Calculated properties

- dittmarite-type KH2MnPO5 (100) surface, film thickness 11.3 Å: HSE06 (remark: not the ground state) theoretical band gap 4.38 eV
- molybdenum gallium oxide MoGaO3 (C2/c), (110)-oriented surface, film thickness 13.4 Å: PBEsol (remark: not the ground state; doubtful: the gap is so narrow that the bands may be crossed or inverted) theoretical band gap 0.05 eV
- potassium barium antimonide KBaSb (P6_3/mmc), (11-20)-oriented surface, film thickness 6.0 Å: HSE06 theoretical band gap 0.52 eV
- barium rhodium germanide BaRh2Ge2 (I4/mmm), (101)-oriented surface, film thickness 3.9 Å: HSE06 theoretical band gap 0.00 eV
- Mg5 S4 Se2 Sr1 (C2): ωB97X theoretical band gap 8.39 eV
- Cd5SeTe4 (Imm2): HISS theoretical band gap 1.69 eV [measured: Cd5SeTe4 (alloy, F-43m): band gap 1.43 eV (photoluminescence)]
- rubidium lithium indium chloride RbLi2InCl6 (R-3), (11-20)-oriented surface, film thickness 6.4 Å: PBEsol theoretical band gap 3.30 eV
- VIr2Zn (P4/mmm), (110) surface, 3.9 Å film: HSEsol theoretical band gap 0.00 eV
- Zr2PtSi2 (Immm): LDA theoretical band gap 0.00 eV
- V-Rh compound VRh (Cmmm), (100)-oriented surface, film thickness 11.5 Å: HSE06 theoretical band gap 0.00 eV
- O1 Sb1 Se1 (C2), ultrathin sheet, N = 3 layers: HSE06+D3(BJ) theoretical band gap 1.99 eV
- lanthanum chromium oxide La2CrO6 (C2/c), (001)-oriented surface, film thickness 16.0 Å: BEEF-vdW theoretical band gap 1.96 eV [measured: bulk La2CrO6 (C2/c): band gap 2.39 eV (powder, diffuse reflectance absorption edge)]